Calculated properties

Compound & Symmetry & Case & Functional & Remark & Result & experimental value \\
\hline
Mo$_{2}$W$_{2}$Se$_{3}$Te$_{5}$ & Cm & - & evGW0@r2SCAN & - & theoretical band gap 1.27 eV & - \\
Rb2Te5 & C2/m & - & HSE06 & - & mean atomic volume 40.5 Å^3/atom & - \\
CsCNS & Pbcm & - & CHGNet 0.3.0 (machine-learned potential) & - & mean atomic volume 28.4 Å^3/atom & CsCNS (Pnma): volume 26.31 Å³/atom (diffraction) \\
GeSi$_{10}$C$_{5}$ & P3m1 & pressure: 16 GPa & GFN1-xTB (tight binding) & - & mean atomic volume 12.4 Å^3/atom & - \\
Ag2SiSe3 & Cc & at 6 GPa & DD-PBE0 & - & theoretical band gap 1.78 eV & - \\
Y2Co6Al3B & P-6m2 & -2% uniaxial strain along [0001] & r²SCAN & - & average DOS within approximately ±0.4 eV of the Fermi level 0.678 states/eV per atom; max. atomic spin moment m$_{s}$ 0.802 μB & - \\
Pd$_{8}$Zr & I4/mmm & - & r²SCAN & - & mean atomic volume 15.5 Å^3/atom & - \\
In$_{5}$Ni$_{2}$Zr & I4/mmm & - & AM05 & - & average DOS within approximately ±0.2 eV of the Fermi level 0.374 states/eV per atom & - \\
Cd2Hg3Se5 & I-4m2 & - & r²SCAN & - & E$_{f}$ -0.46 eV per atom & - \\
Rh$_{2}$NbMg & Fm$\bar{3}$m & - & PET-OMat-S (machine-learned potential) & - & mean atomic volume 15.7 Å^3/atom & - \\
Fe2Co3Cu3 & P-4m2 & +1% uniaxial strain along [110] & PBEsol & - & mean atomic volume 11.0 Å^3/atom & - \\
CdGe2Br6 & C2/m & - & Hartree-Fock & - & theoretical direct band gap 9.146 eV & - \\
Ni$_{2}$BeSi & P4/mmm & - & r²SCAN & - & average DOS within approximately ±0.2 eV of the Fermi level 0.421 states/eV per atom; avg. Fermi velocity v$_{F}$ 6.523 10⁵ m/s; isotropic shear modulus μ (Hill approximation) 67.49 GPa; VRH-averaged elastic modulus E 182.6 GPa; elastic stiffness c11 228.7 GPa; elastic stiffness c12 204.1 GPa & - \\
PtCo$_{2}$W & I$\bar{4}$m2 & spin-restricted & PBEsol & - & theoretical band gap 0.00 eV & - \\
In$_{8}$NAs$_{7}$ & R3 & +1.5% shear deformation between [1$\bar{1}$00] and [0001] & r²SCAN & - & theoretical band gap 0.00 eV & - \\
InAl$_{3}$Ba$_{2}$O$_{8}$ & P3 & - & HISS & - & theoretical direct band gap 5.545 eV & - \\
ZnSiO$_{3}$ & Ibam & uniaxial [001] strain of -1% & r²SCAN & - & ⟨ε$_{∞}$⟩ 2.556; isotropically averaged refractive index n(λ → ∞) 1.599 & unstrained ZnSiO3 (amorphous): refractive index 1.65 (at 589 nm) \\
Ti2FeIr2PdZnGa & I212121 & - & PBEsol & - & net magnetization 0.04 μB/atom & - \\
ZrS$_{3}$ & P2$_{1}$/m & - & GFN1-xTB (tight binding) & doubtful: it relaxed to a cell whose proportions differ from the given one's by over 8% & mean atomic volume 19.0 Å^3/atom & - \\
ZnPb2SnS4 & C2/m & - & PBEsol & - & E$_{f}$ -0.49 eV per atom & - \\
Cu$_{2}$Mn & Cmcm & - & mBEEF & - & theoretical band gap 0.00 eV & - \\
HgPd$_{2}$MgSr & I$\bar{4}$m2 & - & HSE06 & - & wavenumber of the lowest-lying optical phonon at the Brillouin zone centre (negative if imaginary) 68.69 cm⁻¹ & - \\
L12 Co$_{3}$Al & - & (001) biaxial strain, ε = +1.5% & SCAN & - & mean atomic volume 11.6 Å^3/atom & - \\
Tl2ZnSnSe4 & I-42m & - & PBEsol & - & theoretical band gap 0.27 eV & - \\
Pt5RuZn4 & P4/mmm & - & PBEsol & - & average DOS within approximately ±0.2 eV of the Fermi level 0.540 states/eV per atom & - \\
Ga$_{7}$PAs$_{6}$ & R3m & - & rev-vdW-DF2 & - & hole effective mass m$_{h}$* harmonically averaged over directions 0.075 mₑ & - \\
Ag$_{5}$Pd$_{4}$ & Immm & - & EAM (force field) & - & wavenumber of the lowest-lying optical phonon at the Brillouin zone centre (negative if imaginary) 61.48 cm⁻¹ & - \\
CdSiP$_{2}$ & P$\bar{4}$m2 & - & RPA@r2SCAN & - & E$_{f}$ -0.17 eV per atom & CdSiP2 (I-42d): formation enthalpy -108.8 kJ/mol \\
FeMn$_{3}$B$_{3}$C & Pm & (001) biaxial strain, ε = +2.4% & PET-OMat-S (machine-learned potential) & - & mean atomic volume 8.3 Å^3/atom & - \\
C$_{2}$H$_{6}$Te$_{6}$ & P2$_{1}$/c & - & r2SCAN+D3(BJ) & - & Te-site bond distance averaged over the first neighbor shell 2.021 Å & - \\
Zn8Si & I4/mmm & - & MS-B86bl & doubtful: the k-mesh, or the interpolation on it, may be too coarse & average DOS within approximately ±0.2 eV of the Fermi level 0.267 states/eV per atom & - \\
RuNi & Pm$\bar{3}$m & - & HSE06 & - & average DOS within approximately ±0.2 eV of the Fermi level 0.661 states/eV per atom; avg. Fermi velocity v$_{F}$ 7.657 10⁵ m/s & - \\